Computed values

Formula & Space group & Functional & Remark & Calculated energy gap [eV] & experiment \\
\hline
MgAl10O16 & R3m & DFT-HSE06 & - & 6.57 & - \\
C$_{10}$H$_{10}$N$_{2}$O$_{4}$ & No. 14 & r2SCAN+rVV10 & - & 2.28 & - \\
C20H20Cl2CoN4O10 & P-1 & DFT-HSE06 & - & 3.51 & - \\
Pt2GaSe3 & P-3m1 & DFT-HSE06 & - & 0.00 & - \\
Hf4NiRu3 & Pmmm & DFT-r2SCAN & - & 0.00 & - \\
C$_{13}$H$_{18}$N$_{2}$O$_{2}$S & No. 2 & DFT-HSE06 & - & 4.63 & - \\
CaTaBO5 & C2/c & DFT-HSE06 & - & 4.92 & - \\
Ca-Zn compound CaZn$_{5}$ & No. 62 & DFT-r2SCAN & - & 0.00 & - \\
LaCuTeSe & No. 14 & DFT-HSE06 & - & 1.02 & - \\
CaYV2O6 & Pc & DFT-HSE06 & - & 1.94 & - \\
Bi$_{3}$SbO$_{7}$ & No. 20 & DFT-HSE06 & - & 3.09 & Bi3SbO7 (P-1): band gap 2.71 eV (powder, UV-vis diffuse reflectance) \\
RbFeH4 & C2/m & DFT-HSE06 & - & 0.92 & - \\
strontium platinum gallium germanide SrPtGa$_{2}$Ge & No. 44 & DFT-r2SCAN & - & 0.00 & - \\
strontium hafnium chloride SrHfCl$_{6}$ & No. 148 & DFT-HSE06 & - & 5.50 & - \\
Ba2SmInSe5 & Cmc21 & DFT-HSE06 & 4f levels left out & 1.97 & - \\
cadmium manganese vanadium oxide CdMnV$_{2}$O$_{7}$ & No. 5 & DFT-HSE06 & - & 2.93 & - \\
La-Pt-Al-Sn compound La$_{2}$Pt$_{3}$Al$_{4}$Sn & No. 115 & DFT-r2SCAN & - & 0.00 & - \\
monoclinic Ag3OsI2Br6 & C2/m & DFT-HSE06 & - & 0.31 & - \\
Zr$_{2}$ON$_{2}$ & No. 139 & DFT-r2SCAN & - & 2.04 & - \\
lithium thallium copper sulfide LiTl$_{2}$CuS$_{2}$ & No. 72 & r2SCAN+rVV10 & - & 0.56 & - \\
zirconium iridium nitride Zr$_{4}$Ir$_{2}$N & No. 227 & DFT-r2SCAN & - & 0.00 & - \\
Tc(SO$_{4}$)$_{2}$ & No. 15 & DFT-HSE06 & - & 3.69 & - \\
ordered BaTe$_{0.8}$S$_{0.2}$ & No. 71 & DFT-HSE06 & - & 2.29 & - \\
C13H14FNO6 & P-1 & r2SCAN+rVV10 & - & 2.67 & - \\
Ca2AgCoF8 & Cmmm & DFT-HSE06 & - & 0.00 & - \\
C$_{8}$H$_{7}$BrN$_{4}$ & No. 29 & DFT-HSE06 & - & 4.45 & - \\
lanthanum actinium iodide LaAcI$_{4}$ & No. 10 & r2SCAN+rVV10 & - & 0.00 & - \\
bismuth magnesium sulfide Bi$_{4}$MgS$_{7}$ & No. 8 & GW (G0W0 from r2SCAN) & - & 1.85 & - \\
BiIn3S4 & Cc & DFT-HSE06 & - & 1.20 & - \\
yttrium manganese oxide Y$_{3}$MnO$_{7}$ & No. 20 & r2SCAN+U & - & 0.42 & - \\
cesium plutonium tin bromide CsPuSn$_{2}$Br$_{8}$ & No. 2 & r2SCAN+rVV10 & - & 1.03 & - \\
Pr$_{4}$O$_{3}$Br$_{4}$ & No. 25 & DFT-HSE06 & 4f levels left out & 1.32 & - \\